First-principles data

Crystal; Space group; Case; Functional; Remark; Average volume per atom [Å³/atom]; measured
hcp iridium; -; biaxially strained by +3% in the (11-20) plane; MEAM (force field); -; 15; unstrained Ir (Fm-3m): volume 14.15 Å³/atom (diffraction)
ScYGa2N4; R3m; -; MACE-MPA-0 (machine-learned potential); -; 11; -
CrTeMo2O12; I4mm; -; PET-OMAD-S (machine-learned potential); -; 14; -
Zr3P2S3; P-62m; -1% uniaxial strain parallel to [0001]; DFT-PBEsol; -; 19; -
zincochromite (zinc chromite); -; biaxially strained by -1.2% in the (001) plane; rigid-ion Morse (force field); not the ground state; 10; unstrained ZnCr2O4 (Fd-3m): volume 10.32 Å³/atom (298 K, diffraction)
ZnHgSeTe; R3m; -; PET-OMat-S (machine-learned potential); -; 30; -
Li2AgSbBr6; Fm-3m; -; SevenNet-l3i5 (machine-learned potential); -; 35; -
ε-FeSi; P213; -; PET-OMAD-S (machine-learned potential); -; 11; -
GeSi2N4; R3m; -; DFT-r2SCAN; -; 9; -
RuCo2NiSi8; Pmmm; biaxially strained by -0.75% in the (001) plane; GFN1-xTB (tight binding); -; 15; -
LaMoN3; P4mm; -; DFT-PBE; -; 14; -
WMoSe4; P3m1; -; GFN1-xTB (tight binding); -; 19; -
SnGe; Pm; -; GFN1-xTB (tight binding); -; 28; -
sodium lutetium sulfide (NaLuS2); R-3m; +3% uniaxial strain parallel to [1-100]; DFT-r2SCAN; -; 22; unstrained NaLuS2 (R-3m): volume 21.49 Å³/atom (293 K, diffraction)
IrPt2NiSi4; Pm; biaxially strained by -0.75% in the (100) plane; MACE-MPA-0 (machine-learned potential); -; 14; -
Pb3CdSn2Te6; Amm2; biaxially strained by -1% in the (100) plane; MACE-MPA-0 (machine-learned potential); -; 33; -
V8CN; P4/mmm; -; MACE-MPA-0 (machine-learned potential); -; 12; -
V4Ni4SnSi3; P-43m; -2.4% uniaxial strain along [111]; DFT-PBE; -; 14; -
Na4MnCu3F12; Im-3m; -; PBE+U; -; 13; -
WTaC2; R-3m; -; PET-OMat-S (machine-learned potential); -; 11; -
MnFe6Pt2Pd; P4mm; -0.5% uniaxial strain parallel to [001]; DFT-PBEsol; -; 12; -
cubic silver tantalate; -; -; DFT-PBEsol; -; 12; AgTaO3 (R3c): volume 12.10 Å³/atom (diffraction)
Mg2SbTe2; P63/mmc; -; r2SCAN+D3(BJ); -; 28; -
B5N2P2As; Cm; -; DFT-PBE; -; 10; -